Na6NBi (P-6m2) was studied in DFT (PBE), where its volume equals 25.1 Å³/atom. Within DFT (PBEsol), Fe2P-type barium chloride is found to have a volume of 28.5 Å³/atom. As measured, BaCl2 (Fm-3m) has a volume of 32.95 Å³/atom (diffraction). Within DFT (PBEsol), sphalerite-type cadmium selenide (at a pressure of 6 GPa) is found to have a volume of 25.7 Å³/atom. When CdSe (P63mc) at ambient pressure is measured, the volume is 28.05 Å³/atom (diffraction). WMoAl10 (#149) (uniaxial strain ∥ [11-20]: -1.5%) was studied in PET-OMAD-S (machine-learned potential), where its volume equals 15.0 Å³/atom. Within revTPSS, zinc-blende CuCl (F-43m) is found to have a volume of 19.2 Å³/atom. Measurements on it find a volume of 19.90 Å³/atom (diffraction). ZnPbO2 (P4mm) (-2% uniaxial strain along [100]) was studied in optB88-vdW, where its volume equals 16.2 Å³/atom. CdZnTe2 (P-4m2) (+1.6% uniaxial strain along [001]) was studied in MS2, where its volume equals 31.0 Å³/atom. Within DFT-LDA, KYSn2O6 (#38) (at a pressure of 5 GPa) is found to have a volume of 12.3 Å³/atom. Within rev-vdW-DF2, Sn2GeSe3 (P-3m1) (-2.25% biaxial strain in the (0001) plane) is found to have a volume of 26.0 Å³/atom. Pd2SeS3 (Pc) was studied in rev-vdW-DF2, where its volume equals 19.5 Å³/atom. Within rigid-ion Morse (force field), SnGeSiO6 (#3) is found to have a volume of 18.0 Å³/atom. GaAlN2 (#156) was studied in PET-OMat-S (machine-learned potential), where its volume equals 11.2 Å³/atom. Within DFT (PBE), TiTaSi2 (#187) (uniaxial strain ∥ [001]: +1.2%) is found to have a volume of 15.5 Å³/atom. Within DFT (PBE), potassium tetrafluorocobaltate(II) (#69) is found to have a volume of 16.0 Å³/atom. Ti2VCN2 (#12) was studied in CHGNet 0.3.0 (machine-learned potential), where its volume equals 9.5 Å³/atom. Within MACE-MPA-0 (machine-learned potential), FePtNi (P3m1) (-1% biaxial strain in the (0001) plane) is found to have a volume of 13.1 Å³/atom.